Compound, Symmetry, System, Theory, Remark, Result, expt.
C2 Nb1 Sc1, #166, "(0001) biaxial strain, ε = +0.5%", GGA-PBE, -, (0001) out-of-plane strain -0.290 %, -
O5 Ru1 W1, #107, in the SnWO5 lattice, PW91, -, magnetization M 0.45 μB/atom, -
La1 O1 P1 Zn1, #129, "under biaxial strain of +1% in the (100) plane, other dimensions fixed", PET-OMAD-S (machine-learned potential), -, strain energy per atom 1.328 meV atom⁻¹; average in-plane stress (tensile positive) 1.189 GPa, -
Bi1 Fe1 O6 Sc2, #146, -, SevenNet-0 (machine-learned potential), -, elastic constant C44 58.13 GPa; VRH Poisson's ratio 0.332; v_L (polycrystal) 6.066 km/s; transverse elastic wave velocity in the polycrystal 3.044 km/s; Debye characteristic temperature from elastic data 436.0 K, -
C1 Cr1 N3 Ti3, #8, -3% [001] uniaxial strain, r²SCAN, -, magnetization M 0.21 μB/atom, -
Ge2 Sc2 Te5, #164, "(0001) biaxial strain, ε = -2.4%", rev-vdW-DF2, -, strain energy per atom 9.237 meV atom⁻¹; average in-plane stress (tensile positive) -2.183 GPa, -
Mg1 S2 Sr1, #123, -, GGA-PBEsol, -, elastic constant C13 24.46 GPa; elastic constant C33 135.3 GPa; elastic constant C44 30.45 GPa; VRH Poisson's ratio 0.238; v_L (polycrystal) 5.925 km/s; transverse elastic wave velocity in the polycrystal 3.474 km/s, -
A-type gadolinium oxide, -, -, rigid-ion Morse (force field), -, mean atomic volume 14.9 Å3/atom, Gd2O3 (Ia-3): volume 15.70 Å³/atom (diffraction)
As1 I1 Mg2, #160, external pressure of 2 GPa, HSE06@PBE, -, theoretical band gap 1.60 eV, -
BiI (bismuth monoiodide), #221, -, PBE+D3(BJ), -, average electron speed at the Fermi level 8.056 10⁵ m/s; energy relative to the C2/m phase 471.3 meV atom⁻¹, -
H2 K1 Li1 O2, #38, -, SevenNet-l3i5 (machine-learned potential), -, heat of formation -1.26 eV per atom, -
Al2 As1 Ga2 Sb3, #160, -1.5% [0001] uniaxial strain, LDA, -, "harmonic mean of the directional hole effective masses 0.113 m_e; strain energy per atom 2.030 meV atom⁻¹; σ (uniaxial, tension positive) -1.632 GPa", -
Cr1 O6 W1, #11, "(001) biaxial strain, ε = +3%", LDA, -, electron effective mass m* 1.52 m_e, -
C5 Ge1 Si5 Sn1, #6, "(001) biaxial strain, ε = +2%", r²SCAN, -, density of states N(E) averaged over approximately E_F ± 0.4 eV 0.095 states/eV per atom, -
w-aluminum nitride, -, external pressure of 6 GPa, GW (G0W0 from PBEsol), -, theoretical min. direct gap 5.880 eV, "AlN (2H, P63mc) at ambient pressure: band gap 6.2 eV (300 K)"
NaReS4, I41/amd, -, PBE0@PBE, -, theoretical min. direct gap 1.812 eV, -
perovskite KZnF3, Pm-3m, +1% uniaxial strain along [001], GGA-PBEsol, without LO-TO splitting, maximum zone-center phonon frequency (no LO-TO splitting) 427 1/cm, "unstrained KZnF3 (Pm-3m): highest zone-centre phonon 408.1 cm⁻¹ (single crystal, infrared reflectivity at room temperature)"
Ag2 Ni1 O4 Si1, #7, -, r²SCAN, -, magnetization M 0.25 μB/atom, -
Heusler MnPd2Sb, Fm-3m, -, GGA-PBE, -, mean atomic volume 17.0 Å3/atom, volume 16.57 Å³/atom (diffraction)
Ge1 Si2, #119, "(001) biaxial strain, ε = +1%", Tersoff (force field), -, lowest Γ-point phonon frequency excluding acoustic modes (imaginary reported as negative) 148.4 1/cm, -
TiC, P3m1, -, GGA-PBEsol, doubtful: it includes the strain energy of another functional's geometry, heat of formation 0.10 eV per atom, "TiC (NaCl type, Fm-3m): formation enthalpy -185 kJ/mol (298 K)"
Mo1 Nb1 Se4, #187, "(0001) biaxial strain, ε = -3.6%", GFN1-xTB (tight binding), doubtful: it relaxed to a cell whose proportions differ from the given one's by over 8%, mean atomic volume 17.7 Å3/atom, -
O2 Pb1 S1 Sn1, #123, -, GGA-PBEsol, doubtful, density of states N(E) averaged over approximately E_F ± 0.2 eV 0.060 states/eV per atom, -
MgZnO2, P4/mmm, -, PBE0@PBE, -, theoretical min. direct gap 5.256 eV, "MgZnO2 (alloy, P63mc): band gap 4.5 eV (film)"
Al1 Ga1 Na2 O4, #12, -, RPBE, -, mean atomic volume 10.6 Å3/atom, -
Bi1 P1 Se1 Te2, -, 2D sheet, GGA-PBE, -, average distance from each atom to its closest neighbor 2.881 Å; vertical distance between the top and bottom atoms 6.878 Å; cell length a 4.080 Å; mean P-site bond distance (CN = 6) 2.791 Å, -
FeB-type HfSi, Pnma, -, GGA-PBEsol, -, mean atomic volume 16.7 Å3/atom, volume 16.97 Å³/atom (diffraction)
TiO2 (titanium dioxide), #227, "(001) biaxial strain, ε = +1.2%", LAK, -, electron effective mass m* 1.05 m_e, "unstrained TiO2 (anatase, I41/amd): electron mass 1 m_e (smallest effective mass, slightly oxygen-deficient)"
S1 Se3 W2, #156, "+1.5% strain along the [1-100] axis, no transverse cell relaxation", GFN1-xTB (tight binding), -, "strain energy per atom 2.331 meV atom⁻¹; σ (uniaxial, tension positive) 2.661 GPa", -
Co2 In1 Ni1, #139, "(001) biaxial strain, ε = +2.4%", r²SCAN, -, magnetization M 0.97 μB/atom, -
Ge11 Si5, #156, -, PET-OMat-S (machine-learned potential), -, heat of formation 0.03 eV per atom, -
Bi2 Se1 Te2, -, "2D sheet, ε_yy = +2%, other strain components zero, y in-plane and ⊥ shortest lattice vector", GGA-PBE, -, harmonic mean of the directional hole effective masses 0.526 m_e; strain energy per atom 2.153 meV atom⁻¹; 2D uniaxial stress σ (positive in tension) 1.073 N/m, -